AgTlO2 (space group R-3m, no. 166) by r2SCAN meta-GGA → shear modulus 18 GPa, Young's modulus 50 GPa
Ti2MgN3 (space group P-3m1, no. 164) by GGA-PBEsol → energy of formation -1.62 eV per atom
AcB3O6 (space group C2/c, no. 15) by r2SCAN meta-GGA → net moment 0.00 μB per atom
monoclinic double perovskite strontium yttrium niobate by r2SCAN meta-GGA → volume 14.1 Å³ per atom [observed: volume 14.05 Å³/atom (293 K, diffraction)]
CoFeTaHfAs2 (space group Pmn2_1, no. 31) by r2SCAN meta-GGA → density 11.11 g/cm³, energy above competing phases 85 meV/atom, cohesive energy 5.49 eV/atom
TaHS2 (space group P3m1, no. 156) by r²SCAN+rVV10 → energy of formation -0.54 eV per atom
Co17Y2 (space group R-3m, no. 166) by r2SCAN meta-GGA → energy of formation -0.07 eV per atom
AlFeMn2Zr2 (space group Cmcm, no. 63) by r2SCAN meta-GGA → density 6.31 g/cm³, energy above competing phases 51 meV/atom, cohesive energy 4.61 eV/atom, states at Fermi level 0.81 per eV per atom
BeBaHF3 (space group Pnma, no. 62), (211) surface plane by r2SCAN meta-GGA → surface energy 0.51 J/m²
YCa5Ge3 (space group Pnma, no. 62), (001) surface plane by r2SCAN meta-GGA → surface energy 0.61 J/m²
Be2RuH6 (space group R-3, no. 148) by r2SCAN meta-GGA → shear modulus 23 GPa, Young's modulus 58 GPa
PdAs3 (space group Im-3) by GGA-PBEsol → bulk modulus 102 GPa